DFT results

According to PET-OMat-S (machine-learned potential), In2CoNiBi2 (R3m, No. 160) (uniaxial strain ε = +1.5% along [0001]) has a volume of 22.2 Å3/atom.
At the SevenNet-0 (machine-learned potential) level, TaNbO5 (P2/m, No. 10) ((100) biaxial strain, ε = -0.5%) shows a volume of 12.8 Å3/atom.
At the PET-OMAD-S (machine-learned potential) level, K2NaGaP2 (Ibam, No. 72) (uniaxial strain ε = -3% along [010]) shows a volume of 24.7 Å3/atom. Measurements on unstrained K2NaGaP2 (Ibam) find a volume of 25.56 Å³/atom (diffraction).
At the PBEsol level, InGaPAs (I212121) (-1.5% uniaxial strain along [010]) shows a volume of 23.8 Å3/atom.
At the PBE level, In2GaAlS6 (P-6m2) shows a volume of 21.4 Å3/atom.
At the LDA level, InAl2BAs4 (P3m1, No. 156) shows a volume of 21.3 Å3/atom.
At the PBE+D3(BJ) level, TaMo3S5Te3 (Pm) (+1.6% uniaxial strain along [100]) shows a volume of 20.2 Å3/atom.
At the PBE level, CrCoCuGa (P4mm, No. 99) (pressurized to 12 GPa) shows a volume of 11.8 Å3/atom.
At the MEAM (force field) level, MnFeNi6 (Fm-3m, No. 225) ((001) biaxial strain, ε = -0.75%) shows a volume of 11.2 Å3/atom.
At the GFN1-xTB (tight binding) level, AlB5N6 (P-62m, No. 189) (uniaxial strain ε = +1.5% along [1-100]) shows a volume of 10.3 Å3/atom.
At the MACE-MPA-0 (machine-learned potential) level, Ti4Ir7Co (C2/m) shows a volume of 15.5 Å3/atom.
According to PBEsol, ordered In0.2Ga0.4Al0.4Sb (R3m, No. 160) has a volume of 30.1 Å3/atom.
According to MACE-MPA-0 (machine-learned potential), Ba3Ru2O7 (I4/mmm, No. 139) has a volume of 14.9 Å3/atom.
At the PET-MAD-S 1.6+D3(BJ) (machine-learned potential) level, Cs2SnBr3I3 (Fmm2, No. 42) ((100) biaxial strain, ε = -2.4%) shows a volume of 38.4 Å3/atom.
According to PET-MAD-S 1.6 (machine-learned potential), ZrN (P63/mmc, No. 194) has a volume of 12.6 Å3/atom. Measurements on ZrN (Fm-3m) find a volume of 11.99 Å³/atom (diffraction).
At the EAM (force field) level, FePt2Ni (P4/mmm, No. 123) ((110) biaxial strain, ε = +3%) shows a volume of 13.1 Å3/atom.
According to PBE, AgCuSn (I4mm, No. 107) (pressurized to 8 GPa) has a volume of 16.9 Å3/atom.
According to PBE, CaIrO3 (I4/mcm, No. 140) has a volume of 12.0 Å3/atom. Experimentally, CaIrO3 (Cmcm) has a volume of 11.31 Å³/atom (205 K, diffraction).
At the PBE level, BaPbZr2O6 (Pmm2, No. 25) shows a volume of 15.1 Å3/atom.
According to EAM (force field), MgAl (Fd-3m, No. 227) has a volume of 19.3 Å3/atom.
According to PBEsol, Ti2Ru3RhAl2 (P4/mmm, No. 123) ((001) biaxial strain, ε = -1%) has a volume of 13.6 Å3/atom.
At the LDA level, Mg3SSeTe (Imm2, No. 44) shows a volume of 26.8 Å3/atom.
At the PBEsol level, RbAlO2 (Fd-3m) (+1.6% biaxial strain in the (001) plane) shows a volume of 16.4 Å3/atom. Experimentally, unstrained RbAlO2 (Fd-3m) has a volume of 15.47 Å³/atom (diffraction).
At the PBE level, Fe3CoNi2 (C2/m, No. 12) shows a volume of 11.3 Å3/atom.
According to LDA, w-BN (P63mc) (-1.5% uniaxial strain along [0001]) has a volume of 5.7 Å3/atom. Experimentally, unstrained BN (F-43m) has a volume of 5.91 Å³/atom (diffraction).
According to LDA, GaAl3Sb4 (Pmm2) (at 2 GPa) has a volume of 25.8 Å3/atom.
At the optB88-vdW level, ZrW2N3 (P-3m1) shows a volume of 10.8 Å3/atom.
According to PBEsol, YSc3AlN5 (Imm2, No. 44) ((010) biaxial strain, ε = -1.2%) has a volume of 11.1 Å3/atom.
According to SevenNet-0 (machine-learned potential), Sn15C (Amm2, No. 38) has a volume of 33.8 Å3/atom.
According to PBE, ordered Ga0.5Al0.5P (P-4m2, No. 115) ((001) biaxial strain, ε = +1%) has a volume of 21.1 Å3/atom.
At the LDA level, Mg2AsBr (R3m) shows a volume of 27.2 Å3/atom.
At the GFN1-xTB (tight binding) level, Sn7Si9 (R3m) shows a volume of 26.5 Å3/atom.